Calculated properties

spinel Y<sub>2</sub>ZnSe<sub>4</sub> was studied in r2SCAN+rVV10, where its average vibrational frequency of the yttrium atoms equals 146 cm⁻¹, its average vibrational frequency of the zinc atoms equals 128 cm⁻¹ and its average vibrational frequency of the selenium atoms equals 139 cm⁻¹.
K<sub>2</sub>ZnCl<sub>4</sub> (dipotassium tetrachlorozincate) (Pnma, no. 62) was studied in HSE06, where its optical permittivity ε<sub>opt</sub> equals 2.48, its refractive index equals 1.58, its double refraction equals 0.026, its normal-incidence reflectivity from ε<sub>∞</sub> equals 0.050 and its electronic polarisability equals 15.2 Å³ per formula unit.
Hole carriers in 2H-indium monoarsenide was studied in r2SCAN+SOC (remark: The undoped crystal's own electrons and holes change the coefficient by 10 μV/K or more up to 10¹⁸ per cm³ at 300 K, up to 10¹⁹ at 600 K and up to 10¹⁹ at 900 K, and the second set's often at heavier doping and lower temperature too. Those values, of which some even have their sign reversed, hang on the gap, and on giving electrons and holes the same relaxation time. r2SCAN usually makes a gap too narrow. HSE06 gives these bands a gap of 0.36 eV), where its S at carrier concentration 1e+18 cm⁻³ and T = 900 K equals -94 μV K⁻¹, its S at carrier concentration 1e+19 cm⁻³ and T = 900 K equals 76 μV K⁻¹, its S at carrier concentration 1e+20 cm⁻³ and T = 900 K equals 224 μV K⁻¹ and its S at carrier concentration 1e+21 cm⁻³ and T = 900 K equals 104 μV K⁻¹.
Within r2SCAN+SOC, alpha-titanium nitride bromide (Pmmn, no. 59) (remark: The undoped crystal's own electrons and holes change the coefficient by 10 μV/K or more up to 10¹⁸ per cm³ at 900 K, and the second set's often at heavier doping and lower temperature too. Those values hang on the gap, and on giving electrons and holes the same relaxation time. r2SCAN usually makes a gap too narrow. HSE06 gives these bands a gap of 1.61 eV) is found to have an undoped electrical conductivity over relaxation time along the a axis at 600 K of 0.0028 ×10¹⁸ per Ω m s, an undoped electrical conductivity over relaxation time along the a axis at 900 K of 0.073 ×10¹⁸ per Ω m s, an undoped conductivity σ along lattice vector b divided by scattering time τ at 600 K of 0.0018 ×10¹⁸ per Ω m s, an undoped conductivity σ along lattice vector b divided by scattering time τ at 900 K of 0.048 ×10¹⁸ per Ω m s, an intrinsic c-axis conductivity normalised by the relaxation time τ at 600 K of 2.4e-06 ×10¹⁸ per Ω m s and an intrinsic c-axis conductivity normalised by the relaxation time τ at 900 K of 0.00021 ×10¹⁸ per Ω m s.
V2WO8 (Cm) was studied in r²SCAN (remark: signs depend on the cell's orientation), where its piezoelectric stress coefficient e<sub>11</sub> equals 0.04 C m⁻², its piezoelectric stress coefficient e<sub>12</sub> equals -0.14 C m⁻², its piezoelectric stress coefficient e<sub>13</sub> equals -0.05 C m⁻², its piezoelectric stress coefficient e<sub>15</sub> equals -0.26 C m⁻², its piezoelectric stress coefficient e<sub>24</sub> equals -2.34 C m⁻² and its piezoelectric stress coefficient e<sub>26</sub> equals -0.02 C m⁻².
Hole carriers in ZnSnAs<sub>2</sub> (zinc tin diarsenide) (P-4m2, no. 115) was studied in r2SCAN+SOC (remark: The undoped crystal's own electrons and holes change the coefficient by 10 μV/K or more up to 10¹⁸ per cm³ at 300 K, up to 10¹⁹ at 600 K and up to 10²⁰ at 900 K, and the second set's often at heavier doping and lower temperature too. Those values, of which some even have their sign reversed, hang on the gap, and on giving electrons and holes the same relaxation time. r2SCAN usually makes a gap too narrow. HSE06 gives these bands a gap of 0.42 eV), where its maximum power factor divided by relaxation time at 300 K equals 8.1 ×10¹⁰ W/(m K² s), its maximum power factor divided by relaxation time at 600 K equals 29 ×10¹⁰ W/(m K² s) and its maximum power factor divided by relaxation time at 900 K equals 58 ×10¹⁰ W/(m K² s).
Experiment gives Bi2Al4O9 (Pbam) a bulk modulus of 122 GPa (synchrotron powder XRD in diamond anvil cell). Bi2Al4O9 (Pbam) was studied in r²SCAN, where its frequency-pressure slope of the highest phonon mode equals 5.3 cm-1/GPa, its Gruneisen parameter of the highest phonon mode equals 0.69, its smallest Gruneisen parameter of phonon modes at 50 cm-1 and above equals -0.9 and its bulk modulus B equals 122 GPa.
AlSbO4 (Cmmm) (at 600 K) was studied in r²SCAN, where its cubic anharmonic force as a percentage of the harmonic force at classical thermal displacements equals 16, its four-phonon share of heat-carrying phonon scattering in per cent equals 6 and its off-diagonal contribution to lattice thermal conductivity in percent equals 3.
Within r²SCAN, Ti<sub>2</sub>SnO<sub>6</sub> (P-31m, no. 162) (remark: has imaginary modes) is found to have a phonon ω<sub>min</sub> (imaginary modes negative) of -27 cm⁻¹, a frequency of the highest phonon mode of 773 cm⁻¹ and a highest zone-centre LO frequency of 769 cm⁻¹.
NiF<sub>3</sub> (nickel(III) fluoride) (R-3, no. 148) was studied in r2SCAN+U, where its mean onsite force constant of the nickel atoms equals 458 N/m and its mean onsite force constant of the fluorine atoms equals 161 N/m.
Within r²SCAN, BaBi<sub>2</sub>Ga<sub>2</sub>O<sub>7</sub> (C2, no. 5) is found to have a highest longitudinal piezoelectric constant e of 0.44 C m⁻², a highest longitudinal piezoelectric charge constant d of 7.9 pC/N, a largest shear piezoelectric modulus d of 14.1 pC/N, a magnitude of d<sub>h</sub> of 9.4 pC/N, a maximum g<sub>33</sub> over all directions of 87.9 mV m/N and a square of the maximum thickness-mode electromechanical coupling factor of 2.8 %.
Sr<sub>2</sub>ZnGe<sub>2</sub>OS<sub>6</sub> (P-42<sub>1</sub>m, no. 113) was studied in r²SCAN, where its largest electro-optic tensor element r<sub>ij</sub> equals 0.51 pm/V, its largest product of the cubed refractive index and the Pockels coefficient equals 4.78 pm/V and its maximum electro-optic figure of merit n³r/ε (ε along the field) equals 0.56 pm/V.
Within r²SCAN, ZrSiSe (zirconium silicon selenide) (P4/nmm, no. 129) is found to have an electron-phonon coupling parameter λ<sub>ep</sub> of 0.08, a proportion of the total e-ph coupling strength λ carried by the three lowest-lying branches of 21 %, a superconducting transition temperature of 0.00 K, a T<sub>c</sub> (anisotropic) of 0.00 K, a phonon-enhanced Sommerfeld coefficient of 0.55 mJ/(K² mol of formula units) and a spin-summed density of states at the Fermi energy of 0.07 per eV per atom.
BPSe<sub>4</sub> (I-4, no. 82) was studied in r²SCAN, where its maximum TSM electromechanical coupling k² equals 0.4 %, its maximum e<sub>31</sub>,f of a clamped film equals 0.11 C m⁻² and its max. energy harvesting FoM equals 0.16 GPa.
Within r²SCAN, Na2Si2O5 (P21/c) (at 300 K) is found to have a cubic anharmonic force as a percentage of the harmonic force at classical thermal displacements of 14, a four-phonon share of heat-carrying phonon scattering in per cent of 11 and an off-diagonal contribution to lattice thermal conductivity in percent of 15.
Within r²SCAN, La<sub>2</sub>Pd<sub>2</sub>O<sub>7</sub> (Fd-3m, no. 227) (calculated at 600 K) is found to have a cubic anharmonic force as a percentage of the harmonic force at classical thermal displacements of 19, a four-phonon share of heat-carrying phonon scattering in per cent of 17 and an off-diagonal contribution to lattice thermal conductivity in percent of 14.